Calculated properties

compound	space group	system	experiment	theory	remark	result
cobalt metal (Co)	Fm-3m	-	Young's modulus 199.7 GPa (β (fcc), 298 K); Co (P63/mmc): shear modulus 75 GPa; Co (cubic close-packed (fcc), nanocrystalline, Fm-3m): ordered moment 1.8 μB (film, 21.6 nm, for Co, 300 K, SQUID magnetometry)	GGA-PBEsol	-	density of states N(E) averaged over approximately EF ± 0.2 eV 1.144 states/eV per atom; Fermi-surface average of vF 3.727 10⁵ m/s; spin polarization near the Fermi level -73.64 %; VRH shear modulus G 118.2 GPa; E_VRH 305.9 GPa; highest spin magnetic moment among all atomic sites 1.585 μB
Ta4GeC3	P-43m	-	-	WC	-	density of states N(E) averaged over approximately EF ± 0.2 eV 0.369 states/eV per atom
SbTaS2Se2	P-6m2	-0.5% uniaxial strain along [11-20]	-	vdW-DF-C09	-	density of states N(E) averaged over approximately EF ± 0.2 eV 0.602 states/eV per atom
Mn2SrAs2	P-3m1	-1% biaxial strain in the (0001) plane	unstrained Mn2SrAs2 (trigonal CaAl2Si2-type, P-3m1): ordered moment 3.6 μB (for Mn, neutron diffraction)	DFT-LDA	not the ground state	density of states N(E) averaged over approximately EF ± 0.2 eV 0.766 states/eV per atom; spin polarization near the Fermi level 14.90 %; highest spin magnetic moment among all atomic sites 2.057 μB
PdTeSe	C2/m	-	-	r²SCAN	-	density of states N(E) averaged over approximately EF ± 0.2 eV 0.433 states/eV per atom
Ag3Ni	P4/mmm	-1.5% uniaxial strain along [110], other dimensions held	-	LAK	doubtful	density of states N(E) averaged over approximately EF ± 0.2 eV 0.480 states/eV per atom
CdCuNiTi	P4mm	-	-	DFT-LDA	-	density of states N(E) averaged over approximately EF ± 0.2 eV 0.490 states/eV per atom; Fermi-surface average of vF 4.112 10⁵ m/s
Heusler MnCo2Si	Fm-3m	-	ordered moment 3.57 μB (Heusler, for Mn)	DFT-LDA	-	density of states N(E) averaged over approximately EF ± 0.2 eV 0.345 states/eV per atom; Fermi-surface average of vF 4.618 10⁵ m/s; spin polarization near the Fermi level 65.35 %; highest spin magnetic moment among all atomic sites 2.752 μB
Hf2Cd	I4/mmm	-	-	GGA-PBE	-	density of states N(E) averaged over approximately EF ± 0.2 eV 0.697 states/eV per atom; Fermi-surface average of vF 3.287 10⁵ m/s
InCu2Co	P2/m	on the lattice of CoCu2Al	-	revTPSS	-	density of states N(E) averaged over approximately EF ± 0.2 eV 0.538 states/eV per atom; Fermi-surface average of vF 4.111 10⁵ m/s; highest spin magnetic moment among all atomic sites 0.002 μB
Sn3CuO4	P4mm	-	-	SCAN	-	density of states N(E) averaged over approximately EF ± 0.2 eV 0.195 states/eV per atom
NiTiGe2	Pmn2_1	-2.25% uniaxial strain along [100], other dimensions held	-	GGA-PBEsol	-	density of states N(E) averaged over approximately EF ± 0.2 eV 0.401 states/eV per atom; strain-induced change in total energy 6.741 meV atom⁻¹; uniaxial stress (tension positive) -6.168 GPa